| Crystal | Symmetry | measured | Method | Result |
|---|---|---|---|---|
| rock salt LaN | - | a = 5.302 Å (NaCl type) | DFT-LDA | unit-cell edge length a 5.216 Å |
| Tm2ZnS4 | Pnma, orthorhombic | a = 13.308, b = 7.769, c = 6.285 Å (diffraction, on the paper's own axes) | rev-vdW-DF2 | unit-cell edge length a 13.280 Å; lattice constant b 7.732 Å; c-axis lattice parameter 6.262 Å |
| CdP4 | P21/c, monoclinic | a = 5.27, b = 5.19, c = 7.66 Å (X-ray diffraction, on the paper's own axes) | DFT (PBE) | unit-cell edge length a 5.326 Å; lattice constant b 5.206 Å; c-axis lattice parameter 7.711 Å; beta 99.27 ° |
| Mn3Al2Si3O12 | Ia-3d, cubic | a = 11.621 Å (garnet, 298 K, X-ray diffraction) | vdW-DF3-opt2 | unit-cell edge length a 11.646 Å |
| UB2 | P6/mmm | a = 3.129, c = 3.989 Å (C32, B-rich) | PBE0 | unit-cell edge length a 3.105 Å; c-axis lattice parameter 4.007 Å |
| perovskite BaZrS3 | Pnma, orthorhombic | a = 7.076, b = 9.991, c = 7.027 Å (single crystal, 296 K, single-crystal X-ray diffraction, on the paper's own axes) | vdW-DF-cx | unit-cell edge length a 7.078 Å; lattice constant b 9.942 Å; c-axis lattice parameter 6.948 Å |
| ScAu | Pm-3m | a = 3.369 Å (experimental lattice constant quoted from earlier work) | revPBE+D3 | unit-cell edge length a 3.339 Å |
| Rb2CO3 | P21/c, monoclinic | - | revPBE+D3 | unit-cell edge length a 5.969 Å; lattice constant b 10.272 Å; c-axis lattice parameter 7.388 Å; beta 97.76 ° |
| CsBi3Se5 | Pnma, orthorhombic | a = 22.74, b = 4.171, c = 12.472 Å (293 K, diffraction, on the paper's own axes) | SCAN | unit-cell edge length a 22.872 Å; lattice constant b 4.170 Å; c-axis lattice parameter 12.468 Å |
| Na2SO4-V | - | a = 5.86 Å (oF56, on the paper's own axes) | r2SCAN0 | unit-cell edge length a 5.826 Å; lattice constant b 9.686 Å; c-axis lattice parameter 12.186 Å |
| La5Si3 | I4/mcm, tetragonal | a = 7.953, c = 14.04 Å (Cr5B3 type) | revPBE+D3 | unit-cell edge length a 7.892 Å; c-axis lattice parameter 13.486 Å |
| perovskite KCuF3 | I4/mcm, tetragonal | a = 5.855, c = 7.846 Å (tetragonal perovskite, 295 K) | revTPSS | unit-cell edge length a 5.870 Å; c-axis lattice parameter 7.871 Å |
| Ce7Ni3 | P63mc, hexagonal | - | rev-vdW-DF2 | unit-cell edge length a 9.437 Å; c-axis lattice parameter 5.930 Å |
| α-CoI2 | - | a = 3.96 Å | DFT (r2SCAN) | unit-cell edge length a 4.047 Å; c-axis lattice parameter 6.888 Å |
| cubic perovskite KMnF3 | Pm-3m | a = 4.189 Å (cubic perovskite, 298 K) | RPBE | unit-cell edge length a 4.336 Å |
| Tl3PS4 | Pnma | a = 8.733, b = 10.849, c = 8.959 Å (diffraction, on the paper's own axes) | OFR2 | unit-cell edge length a 8.781 Å; lattice constant b 10.741 Å; c-axis lattice parameter 8.987 Å |